Calculated properties

Formula & Symmetry & Case & Theory & Remark & Result & experiment \\
\hline
cubic TiIr7 & #225 & - & HSE06 & - & calculated energy band gap 0.00 eV & - \\
La2PtNi & Pmc21 & - & r2SCAN & - & E_f -0.78 eV per atom & - \\
rhombohedral Y4HfSi3O14 & #166 & - & r2SCAN & - & mass per unit volume 5.888 g/cm3; average nearest-neighbor distance 1.911 Å; a-axis lattice constant 6.930 Å; unit-cell parameter c 17.13 Å; average nearest-neighbor distance at the 6-coordinate Si site 1.827 Å & - \\
CdZnTe2 & Aem2 & - & r2SCAN & - & E_f -0.56 eV per atom & - \\
orthorhombic Pd2Pt6Si & #71 & uniaxially strained by -0.5% along [010] & PBEsol & - & average volume per atom 14.6 A^3/atom & - \\
monoclinic CH7N7O4 & #7 & 2 GPa & HSE06+D3(BJ) & - & average volume per atom 8.4 A^3/atom & CH7N7O4 (Pc) at ambient pressure: volume 9.59 Å³/atom (293 K, diffraction) \\
orthorhombic zirconium monoboride (ZrB) & #62 & - & PBEsol & - & bulk modulus B 179 GPa & - \\
BeMn3Te4 & P-4m2 & on the lattice of BeZn3Te4 & r2SCAN & - & net magnetization 1.87 μB/atom & - \\
tetragonal Cr3NiN & #115 & - & SevenNet-l3i5 (machine-learned potential) & doubtful & νH 0.414; polycrystalline longitudinal sound velocity 8.059 km/s; transverse elastic wave velocity in the polycrystal 3.080 km/s; elastic-constant Debye temperature TD 473.5 K & - \\
rhombohedral Pd4Ag & #166 & uniaxially strained by +1% along [11-20] & PBEsol+DMFT & - & largest persistent d-electron local moment in the paramagnet 0.156 μB; maximum instantaneous local moment of a d shell 0.744 μB; quasiparticle mass enhancement 1.273 & - \\
orthorhombic barium disilicide & #62 & ε_biax = +0.75% in the (010) plane & B1WC & - & calculated minimum direct band gap 1.682 eV & BaSi2 (Pnma): smallest direct gap 1.39 eV (film, 500 nm, 295 K, direct absorption edge from photocurrent spectrum) \\
V5CdC2 & Immm & - & r2SCAN & - & mass per unit volume 6.807 g/cm3; average nearest-neighbor distance 2.171 Å; a-axis lattice constant 3.117 Å; lattice parameter b 5.518 Å; unit-cell parameter c 11.10 Å; average nearest-neighbor distance at the 12-coordinate Cd site 2.819 Å & - \\
cubic VGaF3 & #221 & ε_biax = +2% in the (001) plane & LDA & - & calculated energy band gap 0.00 eV & - \\
orthorhombic Hg2Sn2Se3Te & #38 & - & r2SCAN+rVV10 & - & E_f -0.19 eV per atom & - \\
trigonal BaCa2CuSi2O8 & #164 & - & PBEsol & - & average volume per atom 12.3 A^3/atom & - \\
cubic VAl4 & #229 & - & PBEsol+DMFT & - & calculated energy band gap 0.00 eV & - \\